- Ir15Mo4U (#166), compare: mixture: DFT (LDA) LDA equilibrium volume 14.36 A^3/atom, LDA-calculated formation enthalpy ΔHf at 0 K -0.365 eV/atom
- TaThN3 (#167), compare: elements: DFT (LDA) LDA equilibrium volume 12.65 A^3/atom, LDA-calculated formation enthalpy ΔHf at 0 K -1.762 eV/atom
- Pb2S3 (#62), compare: mixture: DFT (LDA) LDA equilibrium volume 24.01 A^3/atom, LDA-calculated formation enthalpy ΔHf at 0 K -0.310 eV/atom
- Tc2MnCaO6 (#146), compare: mixture: DFT (LDA) LDA equilibrium volume 10.75 A^3/atom, LDA-calculated formation enthalpy ΔHf at 0 K -1.952 eV/atom, largest atomic magnetic moment in the local density approximation 3.73 μB
- CsRb2HfF7 (P4/mbm), compare: mixture: DFT (LDA) LDA equilibrium volume 17.66 A^3/atom, LDA-calculated formation enthalpy ΔHf at 0 K -3.479 eV/atom
- IrLaAs (#109), compare: mixture: DFT (LDA) LDA equilibrium volume 21.12 A^3/atom, LDA-calculated formation enthalpy ΔHf at 0 K -1.015 eV/atom
- CoWP (#62), compare: mixture: DFT (LDA) LDA equilibrium volume 11.62 A^3/atom, LDA-calculated formation enthalpy ΔHf at 0 K -0.602 eV/atom
- SnCuPd2 (#225), compare: mixture: DFT (LDA) LDA equilibrium volume 14.67 A^3/atom, LDA-calculated formation enthalpy ΔHf at 0 K -0.406 eV/atom
- AlPt2Sc (#225), compare: mixture: DFT (LDA) LDA equilibrium volume 15.39 A^3/atom, LDA-calculated formation enthalpy ΔHf at 0 K -1.145 eV/atom
- Be2Pt (#70), compare: mixture: DFT (LDA) LDA equilibrium volume 10.02 A^3/atom, LDA-calculated formation enthalpy ΔHf at 0 K -0.655 eV/atom
- Ir2Os2Ni (#139), compare: elements: DFT (LDA) LDA equilibrium volume 13.09 A^3/atom, LDA-calculated formation enthalpy ΔHf at 0 K 0.047 eV/atom, largest atomic magnetic moment in the local density approximation 0.00 μB
- TcCsH8 (#9), compare: mixture: DFT (LDA) LDA equilibrium volume 10.07 A^3/atom, LDA-calculated formation enthalpy ΔHf at 0 K -0.275 eV/atom
- Rh3LaB2 (#191), compare: mixture: DFT (LDA) LDA equilibrium volume 13.08 A^3/atom, LDA-calculated formation enthalpy ΔHf at 0 K -0.694 eV/atom [observed: volume = 13.63 Å³/atom (diffraction)]
- RuSr2N2 (#139), compare: mixture: DFT (LDA) LDA equilibrium volume 17.95 A^3/atom, LDA-calculated formation enthalpy ΔHf at 0 K -0.655 eV/atom
- ZrCdF6 (#225), compare: mixture: DFT (LDA) LDA equilibrium volume 18.12 A^3/atom, LDA-calculated formation enthalpy ΔHf at 0 K -3.312 eV/atom
- Ti3O5 (#12), compare: mixture: DFT (LDA) LDA equilibrium volume 10.18 A^3/atom, LDA-calculated formation enthalpy ΔHf at 0 K -3.334 eV/atom [observed: Ti3O5 (Cmcm): volume = 10.77 Å³/atom (diffraction); Ti3O5 (monoclinic, C2/m): formation enthalpy = -2461 kJ/mol (298 K)]
- VUB4 (#65), compare: structure: DFT (LDA) LDA equilibrium volume 9.52 A^3/atom, LDA-calculated formation enthalpy ΔHf at 0 K -0.633 eV/atom, largest atomic magnetic moment in the local density approximation 0.00 μB
- BiPbPd3S2 (#166), compare: mixture: DFT (LDA) LDA equilibrium volume 19.73 A^3/atom, LDA-calculated formation enthalpy ΔHf at 0 K -0.418 eV/atom
- LiF (P42/mnm), compare: structure: DFT (LDA) LDA equilibrium volume 9.68 A^3/atom, LDA-calculated formation enthalpy ΔHf at 0 K -3.120 eV/atom [observed: LiF (Fm-3m): volume = 8.17 Å³/atom (diffraction), formation enthalpy = -616.9 kJ/mol (298 K, NIST-JANAF thermochemical tables)]
- AgLi2F6 (#136), compare: mixture: DFT (LDA) LDA equilibrium volume 10.41 A^3/atom, LDA-calculated formation enthalpy ΔHf at 0 K -2.000 eV/atom, largest atomic magnetic moment in the local density approximation 0.24 μB
- VCuCs2S4 (#70), compare: mixture: DFT (LDA) LDA equilibrium volume 26.50 A^3/atom, LDA-calculated formation enthalpy ΔHf at 0 K -1.115 eV/atom
- PtScSi (#189), compare: structure: DFT (LDA) LDA equilibrium volume 15.55 A^3/atom, LDA-calculated formation enthalpy ΔHf at 0 K -1.233 eV/atom
- FeMnRbS3 (#20), compare: mixture: DFT (LDA) LDA equilibrium volume 19.77 A^3/atom, LDA-calculated formation enthalpy ΔHf at 0 K -0.821 eV/atom, largest atomic magnetic moment in the local density approximation 1.04 μB
- Na3Li4Cu2Cl11 (P-1), compare: mixture: DFT (LDA) LDA equilibrium volume 19.69 A^3/atom, LDA-calculated formation enthalpy ΔHf at 0 K -1.560 eV/atom, largest atomic magnetic moment in the local density approximation 0.42 μB